First-principles data

Calculations on Nb$_{3}$W$_{3}$AlSn (#146) with HSE06 yield a B$_{0}$ of 219 GPa.

Calculations on corundum-type gallium(III) oxide with r2SCAN yield a Hill shear modulus of 101.7 GPa, a Hill Young's modulus E$_{H}$ of 266.4 GPa, a relative energy E$_{rel}$ (reference: C2/m structure) of 11.48 meV atom⁻¹, a Hill-averaged Poisson ratio of 0.309 and an aggregate compressional wave velocity V$_{P}$ of 7.586 km/s. Measurements on Ga2O3 (R-3c) find a Young's modulus of 283.4 GPa (film, (0001) face, nanoindentation). Measurements on Ga2O3 (β, C2/m) find a shear modulus of 88 GPa (single crystal) and a Poisson's ratio of 0.295 (single crystal).